Simulation summary

Q: What does r2SCAN give for Rb2AuCuSe2 in C2/m, #12 (under uniaxial strain of -2% in the [001] direction)?
A: The E_strain is 1.876 meV/atom and the uniaxial normal stress (compression negative) is -0.905 GPa.

Q: What does MACE-MPA-0 (machine-learned potential) give for InAl4P4As in R3m, #160?
A: The lowest optical-branch frequency at the BZ center (negative for an imaginary mode) is 51.06 1/cm.

Q: What does HISS give for HfTaPdSi2 in Cm, #8?
A: The calculated bandgap is 0.0 eV.

Q: What does PBEsol give for Mn3Pb in P6_3/mmc, #194 (remark: without LO-TO splitting)?
A: The highest optical phonon frequency at Γ is 253 1/cm.

Q: What does r2SCAN give for SrGeF6 in R-3m?
A: The lowest optical-branch frequency at the BZ center (negative for an imaginary mode) is -42.15 1/cm.

Task: estimate the r2SCAN result for Ag2HgGeS3Te in Cm, #8 (ε_biax = -1.5% in the (001) plane).
Answer: cell volume per atom 25 Å^3/atom

Task: estimate the PBEsol result for Mg5S4Te in I-4m2, #119.
Answer: density ρ 2.565 g/cm^3, mean nearest-neighbour distance 2.490 Å, lattice parameter a 4.134 Å, lattice constant c 28.60 Å and mean distance between the magnesium site and the 4 closest atoms 2.517 Å

Task: estimate the PBEsol result for Mg2GeO4 in Imma, #74.
Answer: cell volume per atom 10 Å^3/atom
As measured, Mg2GeO4 (Fd-3m) has a volume of 10.01 Å³/atom (diffraction).

Q: What does BEEF-vdW give for Cs2AgCl7 in I4/mmm (+1.6% uniaxial strain along [001])?
A: The cell volume per atom is 35 Å^3/atom.

Q: What does rVV10 give for HfSeTe in P3m1, #156?
A: The cell volume per atom is 28 Å^3/atom.

Q: What does HSE06 give for Heusler Co2MnGa in Fm-3m (+4.5% uniaxial strain along [111], other dimensions held)?
A: The calculated bandgap is 0.0 eV.
In experiments on unstrained Co2MnGa (Fm-3m), the band gap is 0 eV (a metal, no gap).

Q: What does r2SCAN give for Ca2AlSi3 in Imm2, #44?
A: The electron-phonon interaction constant lambda is 0.509 and the mean free path le of conduction electrons at 300 K is 6.240 nm.

Q: What does MACE-MPA-0 (machine-learned potential) give for KNaPH in P3m1, #156?
A: The modulus of rigidity (Hill average) is 9.15 GPa, the Young's modulus (Voigt–Reuss–Hill average) is 23.82 GPa, the C11 is 49.20 GPa, the C12 is 24.81 GPa, the C13 is 6.85 GPa and the C33 is 24.31 GPa.

Q: What does r2SCAN give for CsAlSeS in Ama2 (+0.5% uniaxial strain along [001])?
A: The d_max from Cs to its first coordination shell is 4.364 Å and the average lateral strain is -0.129 %.

Q: What does TM give for SrRuP in P4/nmm, #129 (ε_biax = -2.4% in the (001) plane)?
A: The cell volume per atom is 23 Å^3/atom.

Task: estimate the PBEsol result for TaNbMo6 in P4/mmm (+2% biaxial strain in the (100) plane) (remark: without LO-TO splitting).
Answer: highest optical phonon frequency at Γ 259 1/cm

Task: estimate the RPA@PBEsol result for WV2C3 in Amm2 (remark: doubtful: it includes the strain energy of another functional's geometry).
Answer: E_form -0.1 eV per atom

Task: estimate the PBEsol result for CaLaZnTaO6 in Cm (remark: doubtful).
Answer: hole conductivity effective mass (directional harmonic mean) 0.707 m0

Task: estimate the HISS+SOC result for Sr2ThCu2S5 in C2/m.
Answer: lowest optical-branch frequency at the BZ center (negative for an imaginary mode) 50.02 1/cm

Task: estimate the PBEsol result for TaPd3 in R-3m, #166.
Answer: mean density of states in a window of roughly ±0.4 eV centred on EF 1.294 states/eV per atom and maximum zone-centre vibrational frequency of the computational cell 206.5 1/cm

Q: What does r2SCAN give for Ti4N in Cmmm, #65?
A: The lattice parameter a is 6.927 Å, the b is 6.975 Å, the lattice constant c is 3.017 Å, the density ρ is 4.681 g/cm^3 and the mean nearest-neighbour distance is 2.063 Å.

Task: estimate the PET-OMAD-S (machine-learned potential) result for InScB2N4 in I-42m, #121.
Answer: cell volume per atom 10 Å^3/atom

Q: What does LDA give for SrCa2Tl2As4 in C2/m, #12 (remark: doubtful: it includes the strain energy of another functional's geometry)?
A: The E_form is -0.6 eV per atom.

Q: What does SevenNet-0 (machine-learned potential) give for MgHfIrZn in F-43m, #216 (remark: without LO-TO splitting)?
A: The highest optical phonon frequency at Γ is 228 1/cm.